Computed values

r²SCAN gives GaHCl [I4/mmm] (remark: doubtful: two programs disagree under PBEsol) a volume of 26 Å³ per atom. HSE06 gives rock-salt tin antimonide [No. 225] a volume of 29 Å³ per atom. Experimentally, SnSb (Fm-3m) has a volume of 28.79 Å³/atom (diffraction). rVV10 gives tritin tetraoxide [No. 14] a lowest optical phonon at the zone centre (negative if imaginary) of 70.40 cm⁻¹. r²SCAN predicts that D022 TaPd3 [I4/mmm] (+1.5% biaxial strain in the (001) plane) has a lowest optical phonon at the zone centre (negative if imaginary) of 116.5 cm⁻¹. r²SCAN gives HfMo3 [No. 123] a density of 11.62 g/cm³, a mean distance to the nearest neighbour of 2.786 Å, a lattice constant a of 4.549 Å, a lattice constant c of 3.219 Å and a mean distance from the Mo site to its 8 nearest neighbours of 2.786 Å. r²SCAN gives CaPdAgZn [R3m] a resistivity at 300 K of 9 μΩ cm. r²SCAN+D3(BJ) gives diruthenium trisilicide [No. 139] a volume of 13 Å³ per atom. When Ru2Si3 (P-4c2) is measured, the volume is 13.47 Å³/atom (diffraction). GGA-PBEsol predicts that Zr2NiAl8 [P4/mmm] has a resistivity at 300 K of 22 μΩ cm. LDA gives Mg3Se4Zn [No. 166] a volume of 20 Å³ per atom. LDA predicts that Br5ClK2V2 [No. 38] (remark: not the ground state) has a net moment of 0.6 μB per atom. optB88-vdW predicts that CsKH2S2 [Pm] (+1% biaxial strain in the (100) plane) has a volume of 27 Å³ per atom. optB88-vdW predicts that GaHf2Si3 [No. 166] has a density of states within about 0.2 eV of the Fermi level of 0.519 states/eV per atom. EAM (force field) gives TiMoCu [P4/nmm] a bulk modulus of 141 GPa. HSE03 gives Co2GaY3 [No. 123] a density of states within about 0.2 eV of the Fermi level of 0.461 states/eV per atom, a spin polarisation near the Fermi level of -2.88 % and a largest spin moment on one atom of 1.709 μB. r²SCAN gives MgSc2Sn [No. 123] a density of states within about 0.2 eV of the Fermi level of 1.003 states/eV per atom, a mean Fermi velocity of 2.789 10⁵ m/s, a shear modulus (Hill average) of 41.29 GPa, a Young's modulus (Hill average) of 102.8 GPa, an elastic constant C11 of 117.8 GPa and an elastic constant C12 of 25.26 GPa. r²SCAN gives Ba3SrSi2S8 [C2] a volume of 28 Å³ per atom. optB88-vdW gives Hf3S5Se [No. 146] a lowest optical phonon at the zone centre (negative if imaginary) of 46.03 cm⁻¹. rVV10 gives Pd2PtS5Te [No. 8] a density of states within about 0.4 eV of the Fermi level of 0.303 states/eV per atom, a shear modulus (Hill average) of 28.83 GPa, a Young's modulus (Hill average) of 71.18 GPa, a highest zone-centre vibration of the computed cell of 318.4 cm⁻¹, an energy of mixing from Pt3TeS5 and Pd3TeS5 in the Cm structure of -11.12 meV/atom and a Poisson's ratio (Hill average) of 0.234. PBEsol+DMFT gives TaNb2N3 [P63mc] a calculated band gap of 0.0 eV. MACE-MPA-0 (machine-learned potential) gives HfN2Sc3Sn2 [No. 156] an elastic constant C44 of 75.25 GPa, a Poisson's ratio (Hill average) of 0.247, a longitudinal speed of sound in a polycrystal of 5.489 km/s, a transverse speed of sound in a polycrystal of 3.182 km/s and an elastic Debye temperature of 408.2 K. HSE06 gives HgIn4SSb4 [No. 160] a calculated smallest direct gap of 0.159 eV. LDA predicts that AlN3Sc2 [No. 47] has a volume of 10 Å³ per atom. AM05 gives In2Al3As3Sb2 [Imm2] a volume of 27 Å³ per atom. PET-OMat-S (machine-learned potential) gives Cu3InMg2 [No. 65] a shear modulus (Hill average) of 34.03 GPa, a Young's modulus (Hill average) of 88.62 GPa, a Poisson's ratio (Hill average) of 0.302, a longitudinal speed of sound in a polycrystal of 4.417 km/s, a transverse speed of sound in a polycrystal of 2.353 km/s and an elastic Debye temperature of 311.0 K.